DFT results

## SrCaAg [C2/m]
DFT-HSE06 results
calculated band gap: 0.0 eV

## Co2Fe3Mn [Cmmm]
HSEsol results
calculated band gap: 0.0 eV

## Co3Si [Pmmn]
HSEsol results
calculated band gap: 0.0 eV
measured: Co3Si (phase not stated): band gap = 0 eV (metallic, no gap)

## Pt4Mo5(110) surface [I4/mmm], film thickness 5.9 Å
HISS results
calculated band gap: 0.0 eV

## BiAuSr2(110) surface [Fm-3m], film thickness 13.9 Å
DFT-PBEsol results
remark: doubtful: the gap is so narrow that the bands may be crossed or inverted
calculated band gap: 0.1 eV

## Zn3Se2Te(010) surface [Cc], film thickness 12.3 Å
DFT-HSE06 results
calculated band gap: 2.6 eV

## CuPt2(100) surface [Pnma], film thickness 7.6 Å
HISS+SOC results
calculated band gap: 0.0 eV

## AlGa2P3(010) surface [Cc], film thickness 17.3 Å
vdW-DF-cx results
calculated band gap: 1.1 eV

## SnPbS2 [P2_1/c], two-dimensional crystal, 3-layer
DFT-HSE06 results
calculated band gap: 1.7 eV
measured: bulk SnPbS2 (Pnma): optical gap = 1.05 eV

## Ag4Au4Pt(001) surface [I4/mmm], film thickness 8.2 Å
HSEsol results
calculated band gap: 0.0 eV

## LuNa3Cl6 [R-3]
DFT-HSE06 results
calculated band gap: 6.9 eV

## GaPdBa, (110)-oriented slab, with a thickness of about 10 Å, orientation given in the ordered crystal's own axes
DFT-r2SCAN results
calculated band gap: 0.0 eV

## Fe2YbGe2 [I4/mmm]
HISS results
calculated band gap: 0.0 eV
measured: band gap = 0 eV (a metal, no gap)

## NiB(110) surface [I4_1/amd], film thickness 5.2 Å
DFT-HSE06 results
calculated band gap: 0.0 eV
measured: bulk NiB (Cmcm): band gap = 0 eV (metallic, no gap)

## AgCs2Cl [Cmcm]
BEEF-vdW results
calculated band gap: 0.0 eV

## ZnIr3Ru2(110) surface [P4/mmm], film thickness 5.7 Å
DFT-r2SCAN results
calculated band gap: 0.0 eV

## Hg2CdS3(100) surface [I-4m2], film thickness 6.2 Å
DFT-PBEsol results
calculated band gap: 1.1 eV

## W3Mo2 [Fmmm], (010) surface, 6.7 Å film
DFT-PBEsol results
calculated band gap: 0.0 eV

## ZnCo4Hf5(110) surface [P4/mmm], film thickness 8.9 Å
DFT-HSE06 results
calculated band gap: 0.0 eV

## CoIrSc2(110) surface [Fm-3m], film thickness 11.1 Å
DFT-HSE06 results
calculated band gap: 0.0 eV

## Pt3Co(11-20) surface [R-3m], film thickness 4.1 Å
HSE12s results
calculated band gap: 0.0 eV

## Li3PSe4 [Pmn2_1]
DFT (LDA) results
calculated band gap: 1.8 eV

## Co3WTi2Ge3 [Amm2]
HSEsol results
calculated band gap: 0.0 eV

## SnTa8(100) surface [I4/mmm], film thickness 9.8 Å
DFT-HSE06 results
calculated band gap: 0.0 eV

## ordered Cd0.75Hg0.25Se [Pmc2_1]
HSE12s results
calculated band gap: 1.2 eV

## Ca2N2I [C2/c]
HSEsol results
calculated band gap: 0.0 eV

## Ir2WTi3(110) surface [P4/mmm], film thickness 8.8 Å
DFT-HSE06 results
calculated band gap: 0.0 eV

## SrY2F8 [C2], (001) surface, 15.4 Å film
HSE12 results
calculated band gap: 9.0 eV

## ThSe, (110)-oriented slab, approx. thickness 10 Å, La instead of the outermost Th
DFT-HSE06 results
calculated band gap: 0.0 eV

## Mg3MnSn2Br18 [P-1]
mBEEF results
calculated band gap: 0.7 eV

## Ir4Pt4Cu3Ni3 [P1]
PBEsol+DMFT results
calculated band gap: 0.0 eV

## WV(100) surface [P4/nmm], film thickness 9.2 Å
DFT-r2SCAN results
calculated band gap: 0.0 eV